At the r2SCAN+U level, iron(III) oxide-hydroxide (No. 8) shows a volume of 12.2 Å³ per atom. Measurements on FeO(OH) (Cmc21) find a volume of 9.32 Å³/atom (diffraction).
At the PBE+U level, CsCr2F6 (No. 5) shows a volume of 19.6 Å³ per atom.